Task: estimate the DFT (r2SCAN) result for Nb₂WSi₆ (niobium tungsten silicide) (#21) (at the lattice parameters of V₂WSi₆).
Answer: room-temperature resistivity 30.9 μΩ-cm

Q: What does DFT (r2SCAN) give for the Ti-Mo-Pt-Al compound Ti₃Mo₃PtAl (#146)?
A: The room-temperature resistivity is 132.9 μΩ-cm.

Task: estimate the DFT (PBEsol) result for HfZrO (P3m1) (+3.6% shear strain between [0001] and [1-100]).
Answer: room-temperature resistivity 25.2 μΩ-cm

Task: estimate the DFT (r2SCAN) result for TaZnGaGe (tantalum zinc gallium germanide) (#119).
Answer: room-temperature resistivity 42.9 μΩ-cm

Task: estimate the DFT (r2SCAN) result for MnP-type WP (Pnma) (-2% uniaxial strain along [100]).
Answer: room-temperature resistivity 40.4 μΩ-cm
In the lab, unstrained WP (orthorhombic MnP-type (B31), Pnma) shows a resistivity of 40 μΩ cm (single crystal, 295 K, four-probe resistivity).

Task: estimate the DFT (r2SCAN) result for the Ag-Cu-Al compound AgCu₃Al₂ (#156).
Answer: room-temperature resistivity 6.5 μΩ-cm

Task: estimate the DFT (r2SCAN) result for the Ti-Mo-Cu compound Ti₄Mo₃Cu (#47).
Answer: room-temperature resistivity 35.5 μΩ-cm

Q: What does DFT (r2SCAN) give for BaSrPtZn (R3m)?
A: The room-temperature resistivity is 37.4 μΩ-cm.

Q: What does DFT (PBEsol) give for Zr3O (R-3c) (on the lattice of Zr3N) (remark: doubtful)?
A: The room-temperature resistivity is 58.9 μΩ-cm.

Q: What does DFT (r2SCAN) give for the Ba-Sr-Au compound Ba₂SrAu (#123)?
A: The room-temperature resistivity is 37.4 μΩ-cm.

Q: What does DFT (PBEsol) give for platinum monoboride (#62)?
A: The room-temperature resistivity is 23.3 μΩ-cm.

Task: estimate the DFT (r2SCAN) result for WC-type ruthenium monoboride.
Answer: room-temperature resistivity 6.6 μΩ-cm